Simulation summary

## antifluorite Mg2Ge in Fm-3m
HSEsol results
calculated band gap: 0.49 eV
experiment: band gap 0.57 eV (CaF2 type, indirect, optical)

## Pb4Bi2PN in Amm2
r²SCAN results
calculated band gap: 0.00 eV

## SnS in Pnma, no. 62
PBE results
calculated band gap: 0.65 eV
experiment: band gap 1.07 eV (orthorhombic, ceramic)

## hexagonal Ge$_2$Sb$_2$Te$_5$, +0.5% uniaxial strain along [1-100]
PBE0@PBE results
calculated band gap: 0.97 eV
experiment: unstrained Ge2Sb2Te5 (hexagonal, P-3m1): optical gap 0.5 eV

## Mg2GeSiN4 in Pc, +1.5% uniaxial strain along [100]
revPBE+D3(BJ) results
calculated band gap: 3.70 eV

## LiNbO3-type InFeO3 in R3c, -1% biaxial strain in the (11-20) plane
PBEsol results
remark: not the ground state
calculated band gap: 0.00 eV

## cubic perovskite CsCdCl$_3$
PBE results
calculated band gap: 1.85 eV
experiment: CsCdCl3 (P63/mmc): optical gap 4.75 eV (optical absorption)

## AlBN$_2$ in P3m1, no. 156
PBE results
calculated band gap: 3.99 eV

## SrLaAlO$_4$ in I4mm, no. 107
HSE06 results
calculated band gap: 4.61 eV

## 2H-TaS$_2$ in P6$_3$/mmc, no. 194, at 6 GPa
r2SCAN+D3(BJ)-ATM results
calculated band gap: 0.00 eV

## NbO in Pm-3m, -2% biaxial strain in the (001) plane
LDA results
calculated band gap: 0.00 eV
experiment: unstrained NbO (Pm-3m): band gap 0 eV (a metal, no gap)

## Nb$_3$Br$_8$ in R$\bar{3}$m, no. 166
LDA (VWN) results
remark: doubtful: the gap is so narrow that the bands may be crossed or inverted
calculated band gap: 0.05 eV
experiment: optical gap 0.37 eV (layer-dimerized low-temperature phase, single crystal, FTIR transmission spectroscopy)

## Ga$_4$Al$_4$N$_7$As in Pm, no. 6, +1.6% uniaxial strain along [100], other dimensions held
PBE results
calculated band gap: 0.00 eV

## W$_2$MoO$_9$ in Cmmm, no. 65, +1% biaxial strain in the (001) plane
HSE06@PBE results
calculated band gap: 1.85 eV

## Sb$_4$SeTe$_5$ in Cm, no. 8, at 2 GPa
HSEsol results
calculated band gap: 0.23 eV

## Ge$_2$Sc$_2$Se$_5$ in P$\bar{3}$m1, no. 164
rev-vdW-DF2 results
calculated band gap: 0.78 eV

## Sc$_3$AlGaN$_5$ in Imm2, no. 44, +1.5% biaxial strain in the (010) plane
HSE06 results
calculated band gap: 1.96 eV

## beta-HGaO2 in Pmn21
GW (G0W0 from PBEsol) results
calculated band gap: 5.50 eV
experiment: HGaO2 (Pnma): band gap 4.9 eV (nanostructure, UV-vis absorption)

## HfPI in P3m1
HSE06 results
calculated band gap: 2.21 eV

## NaAlNBr in R3m, no. 160, at 3 GPa
HSE06 results
calculated band gap: 0.35 eV

## La$_2$TaNbO$_8$ in C2, no. 5
HSE06@PBE results
calculated band gap: 5.77 eV

## W2MoReS8 in Imm2, -3.6% uniaxial strain along [100]
PBE+D3(BJ) results
calculated band gap: 0.00 eV

## Mg4S3Te in P3m1
PBEsol results
calculated band gap: 1.20 eV

## WSe2, sheet, on the lattice of WS2
PBE results
calculated band gap: 1.45 eV